Calculated properties

Formula & Symmetry & Case & Theory & Remark & Result & measured \\
\hline
monoclinic Cl2 Mg1 O4 & P2$_{1}$/m & - & r2SCAN+rVV10 & - & volume per atom 14.8 Å3/atom & - \\
monoclinic Ba1 O3 Po1 & P2$_{1}$/m & - & r2SCAN+rVV10 & - & ρ 6.96 g/cc; ΔE vs. competing phases 50 meV atom⁻¹; atomisation energy per atom 4.63 eV/atom & - \\
cubic Cs3 S4 V1 & I-43m & - & r2SCAN+rVV10 & - & volume per atom 34.7 Å3/atom & Cs3 S4 V1 (Pnma): volume 33.38 Å³/atom (153 K, diffraction) \\
cubic Ba2 O6 Sc1 V1 & Fm-3m & - & hybrid DFT (HSE06) & - & theoretical smallest direct band-gap energy E$_{g}$,dir 2.75 eV & - \\
Sn2Nb2O7 & I41 & - & r2SCAN with independent particles and HSE06's gap, where absorption reaches 1 per μm & - & absorption onset (α = 1 μm⁻¹) 1.93 eV & - \\
tetragonal Cs4 H4 Pt1 & I4/mmm & - & DFT (r2SCAN) & - & theoretical bandgap energy 1.75 eV & - \\
hexagonal Hf1 Zr2 & P6/mmm & - & DFT (PBEsol) & - & theoretical bandgap energy 0.00 eV & Hf1 Zr2 (phase not stated): band gap 0 eV (a metal, no gap) \\
trigonal O3 Sb1 Tl1 & P-31c & - & r2SCAN+rVV10 & without LO-TO splitting & top zone-centre optical mode 663 cm^-1 & - \\
cubic Sb4 Sr3 Zn3 & I-43d & - & DFT (r2SCAN) & - & high-frequency dielectric constant 18.33 & - \\
rhombohedral Li4 Mg1 S3 & R-3m & - & DFT (r2SCAN) & - & magnetic moment per atom 0.00 μB per atom & - \\
Be7SiN6 & R-3m & no spin & DFT (r2SCAN) & - & theoretical bandgap energy 4.91 eV & - \\
tetragonal Nb2 Se1 & P4/nmm & - & linear response in PBEsol & - & electron-phonon mass enhancement parameter λ 0.67 & - \\
monoclinic Cl6 Hg3 S2 Zr1 & P2$_{1}$/c & - & HSE06+D3 & - & magnetic moment per atom 0.00 μB per atom & - \\
cubic Al20 Mn2 Th1 & Fd-3m & - & DFT (r2SCAN) & - & theoretical bandgap energy 0.00 eV & - \\
monoclinic Nb1 O6 Sb1 Ti1 & Cc & - & r2SCAN with independent particles and HSE06's gap & - & electronic contribution to the relative permittivity at the independent-particle level 5.45; Abbe number 17.4; variation of the optical absorption onset with polarisation 0.24 eV; optical absorption coefficient α at 589 nm 0.00 per μm & - \\
rhombohedral Cl2 La2 Si1 & R-3m & - & r2SCAN+D4 & - & formation energy from the elements -1.90 eV/atom & - \\
trigonal Ce1 F4 Hg2 O2 & P-3m1 & - & r2SCAN+rVV10 & - & formation energy from the elements -2.34 eV/atom & - \\
monoclinic C1 N1 Nb1 O3 & P2$_{1}$/m & - & rev-vdW-DF2 & - & formation energy from the elements -1.66 eV/atom & - \\
antifluorite Ir$_{2}$P & - & - & DFT (r2SCAN) & - & ρ 16.16 g/cc; atomisation energy per atom 6.35 eV/atom; DOS at E$_{F}$ 0.254 per eV per atom & density 16.163 g/cm³ (x-ray) \\
rhombohedral Cl6 Ir1 K3 & R-3 & temperature: 300 & Boltzmann equation in r2SCAN & - & average lattice thermal conductivity at 300 K from the Boltzmann transport equation with r2SCAN 0.52 W m-1 K-1 & - \\
tetragonal Fe2 Ga1 Mn1 & P4/mmm & - & DFT (r2SCAN) & - & formation energy from the elements -0.11 eV/atom & - \\
Cd2IBr & P3m1 & - & r2SCAN with spin-orbit coupling & - & Rashba coupling strength α$_{R}$ at the bottom of the conduction band in r2SCAN 0.21 eV Å; fraction of the CBM spin texture along a single axis (r2SCAN) 50 %; r2SCAN overall share of conduction-band-edge spins along a single axis 50 %; valley splitting energy at the top of the valence band with the r2SCAN meta-GGA 0.000 meV & - \\
orthorhombic As1 Ca1 N1 & Pnma & - & DFT (r2SCAN) & - & volume per atom 17.1 Å3/atom & - \\
rhombohedral K4 Po3 & R-3m & - & r2SCAN+rVV10 & - & frequency of the lowest-lying optic mode at the zone centre 24 cm^-1; highest Γ-point phonon frequency including LO–TO splitting 133 cm^-1 & - \\
orthorhombic Ba1 Bi1 Pb1 Rh1 & Cmcm & - & r2SCAN+rVV10 & - & volume per atom 29.3 Å3/atom & - \\
orthorhombic Ba2 Br2 O1 & Ibam & - & r2SCAN+rVV10 & - & ρ 4.83 g/cc; ΔE vs. competing phases -29 meV atom⁻¹; atomisation energy per atom 4.80 eV/atom & - \\
K4Sr2As2O & I4/mmm & - & r2SCAN+rVV10 & - & ρ 3.45 g/cc; ΔE vs. competing phases 52 meV atom⁻¹; atomisation energy per atom 3.01 eV/atom & - \\
hexagonal N2 Sc1 Ti1 & P6$_{3}$/mmc & - & DFT (r2SCAN) & - & ρ 4.84 g/cc; ΔE vs. competing phases 97 meV atom⁻¹; atomisation energy per atom 6.54 eV/atom; DOS at E$_{F}$ 0.28 per eV per atom & - \\
SrZnO2 & P4/mmm & - & hybrid DFT (HSE06) & - & theoretical smallest direct band-gap energy E$_{g}$,dir 1.01 eV & SrZnO2 (Pnma): band gap 3.95 eV (nanostructure, optical absorption edge) \\
hexagonal Al2 As2 Ca1 & P6$_{3}$/mmc & - & r2SCAN+rVV10 & - & volume per atom 23.0 Å3/atom & - \\
MgInBr3 & R-3 & - & hybrid DFT (HSE06) & - & theoretical bandgap energy 3.44 eV & - \\
monoclinic Br2 Nb1 O1 & C2 & gap: HSE06, wavelength: 473, thickness: 500 & r2SCAN+D4 with independent particles and HSE06's gap, at 473 nm & - & index of refraction at 473 nm 2.69; Δn(473 nm) 0.871 & - \\